Calculated properties

With LDA, we obtain for MgCd2S3 (P-3m1) a calculated minimum direct energy gap of 1.220 eV.
With GGA-PBEsol, we obtain for ordered Cd0.2Hg0.4Zn0.4Se (I-4m2) (+2% biaxial strain parallel to (001), zero out-of-plane strain) (remark: without LO-TO splitting) an ω_max(Γ) of 199 cm-1.
With GGA-PBEsol, we obtain for Ca2NF (Fd-3m) a shear modulus (VRH average) of 47.82 GPa, a VRH-averaged elastic modulus E of 118.3 GPa, a stiffness matrix element C11 of 124.4 GPa, a stiffness matrix element C12 of 50.38 GPa, a stiffness matrix element C44 of 56.77 GPa and a maximum phonon frequency at Γ (simulation cell) of 524.7 cm-1.
With r²SCAN-L, we obtain for ordered Hf0.5Ti0.5SeTe (P3m1) a density of states within about 0.2 eV of the Fermi energy of 0.288 states/eV per atom.
Calculations on RbLi2OCl (P4/mmm) with LDA (VWN) yield a harmonic average of the effective mass of holes over crystal directions of 1.758 m_0.
With mBJ, we obtain for MgZn2O3 (I4/mmm) (+1.6% isotropic strain within the (001) plane) a calculated minimum direct energy gap of 4.751 eV. Experiment gives MgZn2O3 (alloy, P63mc) a band gap of 3.99 eV (film, optical transmission).
With GGA-PBEsol, we obtain for Cr2RhAu5 (I4/mmm) a lowest zone-center optical phonon frequency (negative if imaginary) of 60.44 cm-1.
Calculations on ZnTiF6 (Fm-3m) with GGA-PBEsol yield a volume per atom of 14.6 Å3/atom.